- DyMn2Ge2 (I4/mmm): r2SCAN formation energy of the most stable exchange antisite pair 2.38 eV
- cubic Y2Si2O7 (Fd-3m): r2SCAN total magnetic moment per atom 0.0 Bohr magnetons per atom
- cubic Zr3Al3N (zirconium aluminum nitride) (Fd-3m), (111) surface: r2SCAN surface formation energy 1.7 J/m²
- orthorhombic HfCo3Si2 (hafnium cobalt silicide) (Pmmn): r2SCAN theoretical density 9.06 g/cc, energy relative to competing phases 35 meV/atom, E_coh 5.55 eV atom⁻¹, D(EF) 0.47 per eV per atom
- hexagonal SrAg5 intermetallic (P6/mmm), (10-11) surface: r2SCAN surface formation energy 0.9 J/m²
- cubic BaMg12Cd3Te16 (barium magnesium cadmium telluride) (I-43m), (100) surface: r2SCAN surface formation energy 0.5 J/m²
- Mo3Mn3B4 (Amm2), (131) surface: r2SCAN surface formation energy 3.0 J/m²
- CaHf2OsIr2 (P-3m1): r2SCAN cell volume per atom 18 Å3/atom
- rhombohedral HgP (mercury phosphide) (R-3m): G₀W₀@r2SCAN (with r2SCAN's spin-orbit coupling added) theoretical Eg^dir (G0W0+SOC) 1.26 eV, theoretical G₀W₀+SOC gap difference Eg(direct) − Eg(fundamental) 0.52 eV
- alpha-Zn2BaAs2 (Pnma): r2SCAN B0 59 GPa
- monoclinic Pb2WO5 (lead tungsten oxide) (C2/m), (20-1) surface: band alignment in G0W0 (on r2SCAN's bands) quasiparticle ionisation energy (IE) from G_0W_0 7.72 eV, electron affinity from one-shot GW 3.18 eV
- delta-HfN, compare: structure: RPBE Eg (RPBE) 0.00 eV [experiment: band gap 0 eV (a metal, no gap)]
- Ba8Ta7TcO16N8 (P4mm), (211) surface: r2SCAN (remark: may be polar) surface formation energy 1.4 J/m²
- HgCdOSe (Pca21): HSEsol theoretical electronic band gap 0.2 eV
- rhombohedral Sb2SiS4 (R-3m), (10-11) surface: r2SCAN+rVV10 (remark: perhaps lowered by a distortion) surface formation energy 0.2 J/m²
- SnSeS (P21/c): r2SCAN+rVV10 cell volume per atom 29 Å3/atom
- hexagonal Rb3TlAu6Se5 (rubidium thallium gold selenide) (P-62c): r2SCAN+rVV10 B0 24 GPa
- monoclinic Ir3Si5 (iridium silicide) (P2_1/c), chromium-on-iridium substitution: the study of a defect (r2SCAN, against HSE06's band edges) E_form (mid-gap Fermi level, growth conditions favoring the defect) 0.29 eV
- monoclinic Hg3In2Se6 (mercury indium selenide) (C2), elements: metals: HSE06 formation energy of the most stable exchange antisite pair 0.19 eV
- orthorhombic W7Mo5 intermetallic (Cmmm), (150) surface: r2SCAN work function 4.1 eV
- 1T-HfS2 (P-3m1): HSE06 theoretical electronic band gap 1.9 eV [experiment: band gap 2.01 eV (CdI2-type layered hexagonal, single crystal, 300 K, optical absorption)]
- rhombohedral Al31TaO48 (aluminum tantalum oxide) (R3): HSE06 theoretical electronic band gap 1.9 eV
- orthorhombic Mg3NiRh2 intermetallic (Cmmm), (100) surface, spin polarization neglected: r2SCAN surface formation energy 1.6 J/m²
- hexagonal Na6BeO4 (sodium beryllium oxide) (P6_3mc), (0001) surface: r2SCAN+rVV10 (remark: may be polar) surface formation energy 0.8 J/m²